First-principles data

compound  space group  system  method  remark  result  measured
TiCr2NbO8  Cmmm, orthorhombic  at 4 GPa  r2SCAN  -  net magnetization 0.42 μ_B/atom  -
NbWS3Te  P3m1, trigonal  -1% biaxial strain in the (0001) plane  PBE+D3(BJ)  -  theoretical VBM–CBM gap 0.00 eV  -
WMo3S4Se4  Pm, monoclinic  -  PBE  -  harmonic mean of the directional hole effective masses 0.883 m₀  -
VNbCSi  R3m, rhombohedral  -  PBEsol  -  average volume per atom 12.7 Å^3/atom  -
4H-metallic silver  P63/mmc, hexagonal  -  PBEsol  -  electronic density of states at the Fermi level N(E_F) 0.263 states/eV per atom  -
ZnSnO2  P4mm  at 6 GPa  rev-vdW-DF2  doubtful  harmonic mean of the directional hole effective masses 0.450 m₀  -
NbHg  Pmma, orthorhombic  -  r2SCAN  -  average volume per atom 19.0 Å^3/atom  -
Sn2CdZnO4  P4/mmm, tetragonal  -  optB88-vdW  -  enthalpy of formation -1.12 eV atom⁻¹  -
CuCrF5  Pnma  -  r2SCAN  -  highest spin moment of any atom 2.910 μ_B  -
Si5GeN8  Cc, monoclinic  +2% biaxial strain in the (001) plane, other dimensions held  HSE06@PBE  -  theoretical smallest direct gap 5.412 eV  -
NbSiC2  P3m1, trigonal  P3m1 order with 38% unlike pairs  SCAN  -  DOS within ~0.4 eV of E_F 0.336 states/eV per atom  -
CdPSe3  R-3, rhombohedral  +2% biaxial strain in the (0001) plane, other dimensions held  rev-vdW-DF2  -  energy difference ΔE with respect to the unstrained lattice 6.152 meV atom⁻¹; direction-averaged in-plane stress σ_ip (positive for tension) 1.926 GPa  -
RuCu2  Fm-3m, cubic  -  WC  doubtful  DOS within ~0.2 eV of E_F 0.709 states/eV per atom; spin polarization near E_F -37.18 %  -
aluminium antimonide  -  -  r2SCAN  -  ν_VRH 0.257; Vickers hardness (empirical model) 4.886 GPa; longitudinal wave speed c_L in a polycrystal 4.867 km/s; isotropic aggregate V_S 2.783 km/s; Debye temperature Θ_D from the average sound velocity 297.8 K  Poisson's ratio 0.268 (isotropic average of measured elastic constants), Knoop hardness 4 GPa, longitudinal speed of sound 4.91 km/s, transverse speed of sound 2.84 km/s, Debye temperature 292 K
CdZnO2  Cm, monoclinic  Cm order with 50% unlike pairs  HSE06+D3(BJ)  -  theoretical VBM–CBM gap 1.46 eV  -
InScZnO4  R3m, rhombohedral  +2% uniaxial strain along [11-20], other dimensions held  LDA  -  average electron effective mass 0.26 m₀  -
LiBrF  I4/mmm  -  r2SCAN  -  theoretical smallest direct gap 1.010 eV  -
KHgSb  P63/mmc, hexagonal  -  PBE  -  average volume per atom 36.9 Å^3/atom  -
Zn2SnGeO6  R3  +0.8% biaxial strain in the (10-10) plane  PBEsol  -  average volume per atom 10.5 Å^3/atom  -
zinc-blende SiGe  F-43m  at 3 GPa  LDA  -  cell parameter a 5.437 Å; theoretical density 4.163 g/cm³; mean distance to the closest neighbouring atom 2.354 Å; shortest bond length from Si to its first coordination sphere 2.354 Å; largest Si–ligand distance in the first coordination shell 2.354 Å; ΔV/V -3.206 %  -
Ge3Si2C  Imm2, orthorhombic  -  LDA  -  DOS within ~0.2 eV of E_F 0.064 states/eV per atom  -
Zr3Ti3C2N4  Cm, monoclinic  -  PET-MAD-S 1.6 (machine-learned potential)  -  K_0 233 GPa  -
Cs2LiInCl6  R-3m, rhombohedral  -0.8% biaxial strain in the (0001) plane  PET-OMAD-S+D3(BJ) (machine-learned potential)  -  energy difference ΔE with respect to the unstrained lattice 0.532 meV atom⁻¹; direction-averaged in-plane stress σ_ip (positive for tension) -0.424 GPa  -
B1 sodium bromide  -  +1.2% biaxial strain in the (001) plane  PET-OMat-S+D3(BJ) (machine-learned potential)  -  average volume per atom 26.1 Å^3/atom  unstrained NaBr (Fm-3m): volume 26.65 Å³/atom (305 K, diffraction)